DFT results

## W2Mo4C3Si3 in P321
SevenNet-0 (machine-learned potential) results
enthalpy of formation: -0.24 eV atom⁻¹

## WHfO4 in Cmmm, Ta replacing W (Ta_W), 1 in 4
WC results
density of electronic states g(E) within roughly 0.4 eV on either side of the Fermi level: 0.504 states/eV per atom

## Al4GeO8 in C2/m
MACE-MPA-0 (machine-learned potential) results
arithmetic mean of the Voigt and Reuss shear moduli: 95.33 GPa
Young's modulus E in the Hill approximation: 240.8 GPa
νH: 0.263
polycrystalline longitudinal elastic wave velocity vl: 8.764 km s⁻¹
polycrystalline shear wave velocity: 4.969 km s⁻¹
θD^el: 758.3 K

## delta1-MoN, (11-20) surface plane, 7.1 Å film
PBEsol results
work function Φ: 4.39 eV
lab value: MoN (phase not stated): work function 5.33 eV (capacitor top electrode material)

## CdSnO3, (0001) film, about 15 Å thick (on the ordered crystal's own axes), with Sr for the outermost Cd
LDA results
mean nearest-neighbour distance: 2.084 Å
out-of-plane distance between the outermost atoms: 13.88 Å
shortest interatomic distance between a substituted site and the remainder of the film: 2.278 Å

## SrF2 in Pnma, O replacing F (O_F) (3-fold site), 1 in 16
PBEsol results
net magnetic moment of the simulation cell (spin only): 1 μB
largest local spin magnetic moment μ_spin: 0.709 μB

## Mg2GaAl3O8 in Cm, neutral O vacancy (site 1 of 8), 28-atom cell
PBE0@PBE results
theoretical gap between the highest occupied and lowest unoccupied levels: 2.846 eV

## CuLiBr2 in P-4m2, sheet, 2 layers
HSE06 results
electron affinity χ: 2.84 eV

## ordered LiCl0.6Br0.4 in R-3m
LDA results
average electron effective mass: 0.49 m_0

## ZrSiO4 in P2
MACE-MPA-0+D3(BJ) (machine-learned potential) results
average volume per atom: 16.7 Å³ per atom
lab value: ZrSiO4 (I41/amd): volume 10.88 Å³/atom (diffraction)

## ordered Mg0.25Cd0.25Zn0.5O in I-42m
SevenNet-0 (machine-learned potential) results
polycrystalline shear wave velocity: 2.609 km s⁻¹
θD^el: 368.0 K

## Pt5InP in P4/mmm, Zn substituting for In, 1 in 4
PBE results
unit cell dimension a: 3.976 Å
unit cell dimension c: 7.056 Å
average nearest-neighbor distance at the 12-coordinate dopant site: 2.830 Å
relative change in volume per atom: -1.246 %

## MgCdZnO3 in P3m1
r2SCAN results
unit cell dimension a: 3.345 Å
unit cell dimension c: 16.37 Å

## monoclinic NaOH, Cl replacing O (Cl_O), 1 in 8
LDA results
remark: doubtful
net magnetic moment of the simulation cell (spin only): 0.098 μB
largest local spin magnetic moment μ_spin: 0.002 μB

## chalcopyrite GaAgS2, (110) surface plane, 6.1 Å film
rev-vdW-DF2 results
electron affinity χ: 4.37 eV

## Ga3AsSb2 in Imm2
PET-MAD-S 1.6 (machine-learned potential) results
average volume per atom: 26.7 Å³ per atom

## ordered Sn0.25Si0.75C in P3m1, (11-20) surface plane, 8.0 Å film
PBE results
remark: doubtful: it includes the strain energy of another functional's geometry
surface energy γ: 2.06 J/m²

## As, substitutional Se dopant (Se_As) in a sheet, under +2% of biaxial strain in its plane, 1 in 32
LDA results
work function Φ: 4.14 eV

## ordered Li2Si0.5Ge0.5O3 in Cm, (010) surface plane, 14.2 Å film
PBEsol results
ionisation energy: 6.04 eV

## rock salt CaSe, (110) surface plane, 8.4 Å film
HSE06 results
theoretical minimum vertical band gap: 2.887 eV
lab value: bulk CaSe (Fm-3m): smallest direct gap 4.9 eV (at an unstated temperature)

## Sb4Se3Te3 in P1, neutral Te-on-Se antisite (site 2 of 3), 30-atom cell, from the pure elements
r²SCAN+D3(BJ) results
E_form: 0.17 eV

## ordered W0.5Mo0.5S2 in P-3m1, Re replacing Mo (Re_Mo), 1 in 8
PBE+D3(BJ) results
remark: doubtful
net magnetic moment of the simulation cell (spin only): 0.500 μB
largest local spin magnetic moment μ_spin: 0.135 μB

## ordered W0.5Mo0.5Si2 in Cmmm, (010) surface plane, 3.9 Å film
PBEsol results
surface energy γ: 2.63 J/m²

## WTaSe2Te2 in P3m1, Sb substituting for Se (next to 3 W), 1 in 8
r2SCAN results
remark: doubtful: it includes the strain energy of another functional's geometry
substitution energy: 1.85 eV

## ordered Mg0.5Zn0.5S0.5Se0.5 in P3m1, (11-20) surface plane, 6.1 Å film
PET-MAD-S 1.6 (machine-learned potential) results
surface energy γ: 0.54 J/m²

## PbF2 in R-3m, Se replacing F (Se_F), under -3% of biaxial strain in the (111) plane, 1 in 16
LDA results
theoretical largest energy gap near the Fermi level: 2.857 eV
theoretical gap between the highest occupied and lowest unoccupied levels: 0.000 eV
lab value: undoped PbF2 (Fm-3m): band gap 5.84 eV (298 K, reflectance)

## ZnN2H4Se in P21, Cu replacing Zn (Cu_Zn), 1 in 4
PBEsol results
remark: doubtful
net magnetic moment of the simulation cell (spin only): 0.333 μB
largest local spin magnetic moment μ_spin: 0.151 μB

## AlGaO3 in Cc
r²SCAN+rVV10 results
remark: doubtful: it includes the strain energy of another functional's geometry
enthalpy of formation: -2.62 eV atom⁻¹

## NiPtTe2 in R3m, neutral vacancy on the Te sublattice (V_Te) (next to 3 Ni), under +1.5% of biaxial strain in the (0001) plane, 28-atom cell
rev-vdW-DF2 results
average outward movement of the atoms coordinating the defect site: -0.020 Å
greatest distance moved by any host atom: 0.583 Å

## CuBa2O3 in Immm, (001) surface plane, 6.5 Å film
r2SCAN results
remark: doubtful
density of electronic states g(E) within roughly 0.2 eV on either side of the Fermi level: 0.112 states/eV per atom

## InBP2 in R3m, (11-20) surface plane, 3.7 Å film
PBE results
mean nearest-neighbour distance: 2.050 Å
film thickness (nucleus to nucleus): 2.700 Å
minimum interatomic distance: 1.875 Å

## ordered Sn0.5Ge0.25Si0.25 in P3m1, B replacing Si (B_Si) (next to 1 Ge and 3 Sn), 1 in 8
PBEsol results
density of electronic states g(E) within roughly 0.4 eV on either side of the Fermi level: 0.135 states/eV per atom